Sr-Ag-In compound SrAgIn (space group Imm2)
functional: HSE12s
min. optical phonon freq. at Γ (imag. as negative): 55.62 cm-1

BN (space group Fmm2), (010) plane strained biaxially by +2%
functional: r²SCAN+rVV10
remark: doubtful: two programs disagree under rev-vdW-DF2
strain energy per atom: 23.24 meV per atom

hafnium zirconium titanium oxide HfZrTiO6 (space group P3m1)
functional: r²SCAN+rVV10
remark: doubtful: it includes the strain energy of another functional's geometry
enthalpy of formation: -3.42 eV/atom

zirconium platinum germanide ZrPtGe (space group P-6m2)
functional: HSEsol
N(E) within ~0.2 eV of EF: 0.292 states/eV per atom
mean Fermi speed: 6.939 10⁵ m/s

GaAl2BN4 (space group I-42m), at 3 GPa
functional: LC-ωPBE
calculated E_gap: 9.51 eV

Sc4Bi2AsTe (space group Cmmm)
functional: PBEsol
K0: 72 GPa

molybdenum ruthenium iridium oxide MoRuIrO6 (space group P3m1)
functional: mBEEF
N(E) within ~0.2 eV of EF: 0.248 states/eV per atom
spin polarization P close to the Fermi level: 7.03 %
largest single-site spin moment (m_max): 1.790 μB

TiCrRu2Ir4 (space group P4/mmm)
functional: HSE06
N(E) within ~0.4 eV of EF: 0.603 states/eV per atom
largest normal-mode wavenumber at the simulation cell's Brillouin-zone center: 265.7 cm-1

Ni3Pd (space group Pm-3m), on the lattice of Ni3Fe
functional: HSE06
calculated E_gap: 0.00 eV

strontium calcium ruthenium nitride Sr3CaRuN4 (space group P1)
functional: HSE06
calculated E_gap: 0.58 eV

titanium nickel silicide Ti2Ni2Si (space group Immm)
functional: PBEsol
K0: 182 GPa

L12 Mn3Ge (space group Pm-3m), +1.2% [001] uniaxial strain
functional: PBEsol
V/N: 11.6 Å^3/atom

Ag-Al compound Ag3Al5 (space group Cmm2)
functional: HSE06
calculated E_gap: 0.00 eV

W-Ir compound WIr3 (space group Pm-3m)
functional: LDA
V/N: 14.1 Å^3/atom
observed: WIr3 (P63/mmc): volume = 14.35 Å³/atom (diffraction)

LiAgTaNbO6 (space group R3)
functional: LDA
modulus of rigidity (Hill average): 65.99 GPa
VRH-averaged elastic modulus E: 173.0 GPa
stiffness matrix element C11: 240.1 GPa
stiffness matrix element C12: 95.76 GPa
stiffness matrix element C13: 111.5 GPa
stiffness matrix element C33: 255.0 GPa

antiperovskite Ca3SnO (space group Pm-3m), -3% uniaxial strain along [111]
functional: r2SCAN
remark: without LO-TO splitting
highest-frequency Γ mode without LO–TO splitting: 315 cm-1

Cu5Sn (space group R32)
functional: LDA
min. optical phonon freq. at Γ (imag. as negative): 79.14 cm-1

AgNi2Co3 (space group P4/mmm)
functional: PBEsol
magnetization M: 1.07 μB per atom

Pb3Ge2S3Se2 (space group R3m)
functional: OFR2
enthalpy of formation: -0.45 eV/atom

cesium beryllium arsenide CsBeAs (space group P-6m2)
functional: PBEsol
remark: doubtful
εs: 11.2

Mg2SiO4 (space group Fd-3m), -3% uniaxial strain along [111]
functional: HSE06+BSE
589 nm refractive index with excitonic contributions included: 1.740
observed: unstrained Mg2SiO4 (olivine): refractive index = 1.651 (at 589 nm, mean index)

scandium aluminum tantalum oxide ScAlTa2O8 (space group P2/m)
functional: r2SCAN
remark: doubtful
me*: 0.96 mₑ

calcium silver aluminum sulfide Ca2AgAlS4 (space group I-42m)
functional: v2-sregTM
me*: 0.29 mₑ

Ti-Al compound TiAl2 (space group P2/m)
functional: HSE06
N(E) within ~0.2 eV of EF: 0.351 states/eV per atom

AgLiHgSiS4 (space group I-4)
functional: SevenNet-l3i5 (machine-learned potential)
modulus of rigidity (Hill average): 15.63 GPa
VRH-averaged elastic modulus E: 41.88 GPa
stiffness matrix element C11: 60.79 GPa
stiffness matrix element C12: 40.73 GPa
stiffness matrix element C13: 34.29 GPa
stiffness matrix element C33: 54.78 GPa

Mg-Sc-Sn compound Mg2ScSn (space group P4/mmm), +2.4% biaxial strain in (001), no Poisson relaxation
functional: PBEsol
N(E) within ~0.2 eV of EF: 0.396 states/eV per atom
mean Fermi speed: 6.180 10⁵ m/s
strain energy per atom: 11.53 meV per atom
⟨σ∥⟩ (tension positive): 3.399 GPa

Ti2Mo2S5Se3 (space group P3m1), strained +2.25% in shear between [11-20] and [1-100]
functional: rVV10
remark: without LO-TO splitting
highest-frequency Γ mode without LO–TO splitting: 413 cm-1

LiBiOSe (space group P4/nmm)
functional: rVV10
me*: 0.28 mₑ

GaB2NP2 (space group P3m1)
functional: HSE06
remark: doubtful: it includes the strain energy of another functional's geometry
enthalpy of formation: -0.50 eV/atom

strontium aluminum niobium oxide Sr2AlNbO6 (space group I4/m)
functional: MACE-MPA-0+D3(BJ) (machine-learned potential)
V/N: 12.0 Å^3/atom

Ga3Al2P2Sb3 (space group R3m)
functional: PBEsol
remark: doubtful: the gap is so narrow that the bands may be inverted
hole effective mass (harmonic mean over directions): 0.127 mₑ

Hf-Sc-Zn compound HfScZn2 (space group Fm-3m)
functional: PBEsol
stiffness matrix element C44: 81.39 GPa
ħω_p (directional average): 3.304 eV
ρ0λ averaged over transport directions: 14.20 10⁻¹⁶ Ω m²
ν_VRH: 0.296
polycrystalline longitudinal elastic wave velocity vl: 4.496 km s⁻¹
transverse sound velocity vt of the polycrystalline aggregate: 2.420 km s⁻¹